Computed values

With EAM (force field), we obtain for B2 CoFe (Pm-3m) (-1% biaxial strain in the (111) plane) an average volume per atom of 11.2 Å³/atom. Experiment gives unstrained CoFe (Pm-3m) a volume of 11.66 Å³/atom (diffraction).

With r2SCAN+D3(BJ), we obtain for 1T-PtS2 an average volume per atom of 18.5 Å³/atom. As measured, it has a volume of 18.26 Å³/atom (diffraction).

Calculations on tetragonal GaLiS2 (I-42d, No. 122) with PET-OMat-S (machine-learned potential) yield an average volume per atom of 20.5 Å³/atom. When GaLiS2 (Pna21) is measured, the volume is 19.90 Å³/atom (diffraction).

Calculations on rhombohedral CrTa4 (R-3m, No. 166) with vdW-DF3-opt1 yield an average volume per atom of 16.5 Å³/atom.

Calculations on rhombohedral BaB2PbO6 (R-3, No. 148) (biaxially strained by +3% in the (10-10) plane) with MACE-MPA-0 (machine-learned potential) yield an average volume per atom of 14.8 Å³/atom.

Calculations on Zr6CSb (R-3) with TM yield an average volume per atom of 20.6 Å³/atom.

Calculations on zinc-blende AlP (F-43m) with PBEsol yield an average volume per atom of 20.5 Å³/atom.

With PET-OMat-S (machine-learned potential), we obtain for In3GaSbAs3 (Amm2) an average volume per atom of 29.7 Å³/atom.

Calculations on CuIn3Sb2Te2 (P-4m2) (-2% uniaxial strain along [100]) with PET-OMAD-S (machine-learned potential) yield an average volume per atom of 31.9 Å³/atom.

With PET-OMAD-S (machine-learned potential), we obtain for orthorhombic AgPt2Pd2Sr (Imm2, No. 44) an average volume per atom of 17.9 Å³/atom.

With rVV10, we obtain for monoclinic I2Br (C2, No. 5) an average volume per atom of 39.4 Å³/atom.

Calculations on tetragonal SrLiNaSiO4 (I-4, No. 82) (biaxially strained by -3% in the (001) plane) with AM05 yield an average volume per atom of 11.8 Å³/atom.

With r2SCAN+rVV10+SOC, we obtain for trigonal Pt3SnZrSe10 (P3m1, No. 156) an average volume per atom of 22.9 Å³/atom.

With PET-OMAD-S (machine-learned potential), we obtain for monoclinic Ti2WZrSi4 (Pm, No. 6) an average volume per atom of 15.0 Å³/atom.

With HSE06, we obtain for half-Heusler PdGdSb an average volume per atom of 24.1 Å³/atom.

Calculations on trigonal Zr3TiSSe7 (P3m1, No. 156) with rVV10 yield an average volume per atom of 24.8 Å³/atom.

With r2SCAN-L, we obtain for triclinic In2Au2TeSe3 (P1, No. 1) an average volume per atom of 29.2 Å³/atom.

With r²SCAN, we obtain for tetragonal Au2MoTi5 (P-4m2, No. 115) an average volume per atom of 16.2 Å³/atom.

With PBEsol, we obtain for trigonal ZnSrLiF6 (P312, No. 149) an average volume per atom of 13.3 Å³/atom.

Calculations on ilmenite-type NbLiO3 (R-3, No. 148) (biaxially strained by +1% in the (11-20) plane) with r²SCAN yield an average volume per atom of 11.3 Å³/atom. When unstrained NbLiO3 (R-3) is measured, the volume is 11.26 Å³/atom (diffraction).

Calculations on orthorhombic ZnSrO2 (Pnma, No. 62) with PET-OMAD-S (machine-learned potential) yield an average volume per atom of 13.5 Å³/atom. Experiment gives it a volume of 13.90 Å³/atom (diffraction).

Calculations on tetragonal Hg2GeSiAs4 (I-4, No. 82) (under uniaxial strain of +2% in the [001] direction) with SOGGA yield an average volume per atom of 24.4 Å³/atom.

With r²SCAN, we obtain for trigonal Cu3KS2 (P-3m1, No. 164) an average volume per atom of 23.2 Å³/atom. In experiments on Cu3KS2 (C2/m), the volume is 18.23 Å³/atom (diffraction).

Calculations on tetragonal AlLu2CaO (P4/mmm, No. 123) with LAK yield an average volume per atom of 20.6 Å³/atom.